crystal & space group & system & functional & remark & ω_max(Γ) [cm^-1] & experiment \\
\hline
Y₆TeS₁₂ & R-3 & - & PET-OMat-S (machine-learned potential) & without LO-TO splitting & 319 & - \\
BaHg₂ & Imma & - & r2SCAN meta-GGA & without LO-TO splitting & 101 & - \\
CoPtSi & F-43m & on the lattice of IrPtSi & DFT-LDA & without LO-TO splitting & 325 & - \\
SrZrO₃ (strontium zirconate) & R-3c & - & DFT (PBEsol) & without LO-TO splitting & 791 & - \\
TaNbCu₃In₃ & P4mm & - & r2SCAN meta-GGA & without LO-TO splitting & 225 & - \\
ordered Cd₀.₇₅Zn₀.₂₅O & Pm & +1.8% shear strain between [001] and [010] & r2SCAN meta-GGA & without LO-TO splitting & 511 & - \\
Mg₂RuAl & P6₃/mmc & - & DFT (PBEsol) & without LO-TO splitting & 350 & - \\
CoO & P42/mmc & on the lattice of CrO & DFT (PBEsol) & without LO-TO splitting & 528 & unstrained CoO (distorted rocksalt, antiferromagnetic, Fm-3m): highest zone-centre phonon = 363.1 cm⁻¹ (single crystal, 8 K, infrared reflectivity) \\
L10 VPt & - & - & vdW-DF2 & without LO-TO splitting & 201 & - \\
CaRu₂GeAs & I4mm & - & PET-OMat-S (machine-learned potential) & without LO-TO splitting & 276 & - \\
PbHfO3 & R3m & - & DFT (PBEsol) & without LO-TO splitting & 579 & - \\
OsRuFe₂P₈ & C2/m & +1% uniaxial strain along [001] & DFT (PBEsol) & without LO-TO splitting & 503 & - \\
A-type yttrium oxide & - & +1.8% shear strain between [0001] and [11-20] & r2SCAN meta-GGA & without LO-TO splitting & 507 & unstrained Y2O3 (Ia-3): highest zone-centre phonon = 592 cm⁻¹ (powder, Raman) \\
VCu₃ & Pm-3m & - & HSE06 hybrid DFT & without LO-TO splitting & 247 & - \\
CoAsO4 & C2/m & -2.4% biaxial strain in the (100) plane & HSE06+D3(BJ) & without LO-TO splitting & 763 & - \\
W₈Hg & I4/mmm & on the lattice of Ta8Hg & DFT (PBEsol) & without LO-TO splitting & 184 & - \\